First-principles data

Crystal, Symmetry, Case, measured, Functional, Calculated band gap [eV]
Mo2SSe2Te, P3m1, P3m1 atomic arrangement with 4% mixed pairs, -, rev-vdW-DF2, 0.20
SnSi3O8, C2/m, -2% biaxial strain in the (010) plane, -, HSE06@PBE, 5.62
Cu2ZnZrS4, I-42m, [001] axis strained uniaxially by -2.25%, -, GLLB-SC, 2.28
LaPbAlTiO6, F-43m, -, -, HSEsol, 3.81
AgCuGa, R3m, -, -, LDA, 0.00
Au5PdSn6, P-3m1, -, -, r2SCAN, 0.00
Hg2ZnS2Se, P3m1, fixed Cd2ZnS2Se cell, -, HSE06, 0.49
HfPtS4, P2/m, -, -, GLLB-SC, 1.11
LaCoO3, Imma, non-spin-polarized, "LaCoO3 (R-3c): band gap 0.3 eV (at an unstated temperature, by optical conductivity)", PBE, 0.00
Pb2ZrTiO6, P4mm, -, -, GW (G₀W₀@PBE), 2.96
Mn2NiCuSb2, R3m, [0001] axis strained uniaxially by +1.6%, -, PBEsol, 0.00
Ga2TeSe, P-6m2, -, "GaTe0.5Se0.5 (alloy, monoclinic, C2/m): band gap 1.8 eV (nanostructure, photoluminescence)", GW (G₀W₀@PBE), 0.84
monoclinic AlNbO4, -, -, -, GW (G₀W₀@PBE), 5.71
YSc2N3, Cmcm, "uniaxially strained by -2.25% along [010], zero transverse strain", -, HSE06, 1.52
rock-salt SrSe, -, -, "band gap 3.81 eV (NaCl type, single crystal, 2 K, indirect, X conduction band to Γ valence band)", GW (G₀W₀@PBE), 3.57
Si4CGe3, Amm2, -, -, PBE, 0.00